Simulation summary

[HSE06@PBE] CsSrBr3 in P1, at 4 GPa: computed direct band gap = 5.799 eV
[HSE06] orthorhombic La2YScO6 in Amm2, No. 38: computed direct band gap = 5.141 eV
[PBE] rock salt tin(II) telluride in Fm-3m, No. 225 (remark: doubtful: the gap is so narrow that the bands may be crossed or inverted): computed direct band gap = 0.050 eV; vs observed: band gap = 0.18 eV
[PBE0@PBE] calcite-type gallium borate, -3% biaxial strain in the (0001) plane: computed direct band gap = 6.769 eV
[vdW-DF-cx] orthorhombic ScB2N3 in Fmm2, No. 42: computed direct band gap = 2.088 eV
[PW91] hexagonal NaNbS2 in P63/mmc, No. 194: computed direct band gap = 1.370 eV
[HSE06@PBE] cubic double perovskite BYNO, -0.75% biaxial strain in the (001) plane: computed direct band gap = 4.877 eV; vs observed: unstrained Ba2YNbO6 (Fm-3m): band gap = 3.8 eV (powder, diffuse reflectance)
[r²SCAN+D3(BJ)] CuAu-ordered Al0.5Ga0.5N: computed direct band gap = 3.439 eV
[PBEsol] rhombohedral NaGeI3 in R3m, No. 160: computed direct band gap = 0.532 eV
[PBE+D3(BJ)] orthorhombic Al4P2AsSb in Pmm2, No. 25, -3% biaxial strain in the (010) plane: computed direct band gap = 0.182 eV
[LDA] rhombohedral MgZnNBr in R3m, No. 160, at 0.5 GPa: computed direct band gap = 1.268 eV
[GW (G0W0@PBE)] tetragonal Hf2ZrTiO8 in P-42m, No. 111, +2.4% biaxial strain in the (001) plane: computed direct band gap = 5.119 eV